Simulation summary

Calculations on Ca3Co2O6 (No. 167) with r2SCAN meta-GGA (remark: the magnetic order is undecided) yield a magnetisation of 0.38 T and a lead of parallel spins over the best other order of 0.0 meV per magnetic atom. Experiment gives Ca3Co2O6 (R-3c) a saturation moment per atom of 0.4182 μB (single crystal, 10 K, SQUID magnetometry).